DFT results

compound  space group  case  theory  result  experiment
potassium orthovanadate (K₃VO₄)  I4̄2m  -2% (001) biaxial strain  LMBJ  computed min. direct gap 5.208 eV  -
bismuth tellurobromide (BiTeBr)  P6₃mc  -  r2SCAN+D3(BJ)  lowest ω_opt(Γ) (< 0 if imaginary) 17.96 1/cm; directionally averaged lattice thermal conductivity κL at 300 K 2.276 W/mK; basal-plane (⊥ c) lattice thermal conductivity at T = 300 K 3.088 W/mK; orientation-averaged phonon thermal conductivity at 300 K for isotopically pure material 2.289 W/mK  BiTeBr (P3m1): thermal conductivity = 1.3 W/(m K) (295 K, less the electrons' part, experimental lattice part)
BaSr3SiGe3  Pmm2  -  hybrid DFT (HSE06)  V/N 29.6 Å³/atom  -
SrMgAu2Ga2  P-3m1  -  DFT-PBEsol  DOS near EF (about ±0.2 eV) 0.364 states/eV per atom; modulus of rigidity (Hill average) 33.04 GPa; E_Hill 85.61 GPa; elastic constant C11 152.8 GPa; elastic constant C12 73.37 GPa; elastic constant C13 29.96 GPa  -